First-principles data

Q: What does PET-OMAD-S (machine-learned potential) give for As₄BeGe₂Hg (No. 1)?
A: The mean atomic volume is 22.2 Å³ per atom.

Q: What does MACE-MPA-0 (machine-learned potential) give for Mg4PdCu2 (R-3m)?
A: The mean atomic volume is 17.7 Å³ per atom.

Task: estimate the GGA-PBEsol result for CsNa2As (R-3m).
Answer: mean atomic volume 33.4 Å³ per atom

Q: What does GGA-PBEsol give for Pt₃Ta (No. 221) (+1% (110) biaxial strain)?
A: The mean atomic volume is 15.6 Å³ per atom.
Measurements on unstrained Pt3Ta (Pmmn) find a volume of 15.39 Å³/atom (diffraction).

Q: What does PET-MAD-S 1.6 (machine-learned potential) give for CaO₆PbSn₂ (No. 25) (3 GPa)?
A: The mean atomic volume is 13.2 Å³ per atom.

Q: What does r²SCAN give for SRO (No. 140) (1.5 GPa)?
A: The mean atomic volume is 12.1 Å³ per atom.
As measured, SrRuO3 (Pnma) at ambient pressure has a volume of 12.08 Å³/atom (diffraction).

Task: estimate the rev-vdW-DF2 result for Mo₂Se₅Te₃VW (No. 6).
Answer: mean atomic volume 22.3 Å³ per atom

Task: estimate the GGA-PBEsol result for AlGaNp (No. 191) (+3.6% (0001) biaxial strain).
Answer: mean atomic volume 18.9 Å³ per atom

Q: What does GGA-PBEsol give for Cu₆Ir (No. 69)?
A: The mean atomic volume is 12.1 Å³ per atom.

Task: estimate the r²SCAN result for Co₃Ni₂RuSi₄ (No. 42).
Answer: mean atomic volume 12.0 Å³ per atom

Task: estimate the HSE result for Cu₃O₅Sr₂ (No. 65).
Answer: mean atomic volume 13.2 Å³ per atom

Q: What does GGA-PBEsol give for 413 MAX phase AlN₃Ti₄ (+3% (101̄0) biaxial strain)?
A: The mean atomic volume is 11.6 Å³ per atom.
When unstrained AlN3Ti4 (P63/mmc) is measured, the volume is 11.33 Å³/atom (diffraction).

Task: estimate the SevenNet-0 (machine-learned potential) result for AsGe₂Mg₂P₃ (No. 6) (under uniaxial strain of -1% in the [001] direction).
Answer: mean atomic volume 23.5 Å³ per atom

Task: estimate the PET-OMat-S (machine-learned potential) result for La3Ga (P4/mmm).
Answer: mean atomic volume 31.8 Å³ per atom

Task: estimate the GGA-PBEsol result for alpha-cristobalite germania (+0.8% (100) biaxial strain).
Answer: mean atomic volume 15.1 Å³ per atom
Experimentally, unstrained GeO2 (P42/mnm) has a volume of 9.23 Å³/atom (diffraction).

Q: What does r²SCAN give for ordered MgAs₀.₅P₃.₅ (No. 1) (under uniaxial strain of -3% in the [001] direction)?
A: The mean atomic volume is 19.8 Å³ per atom.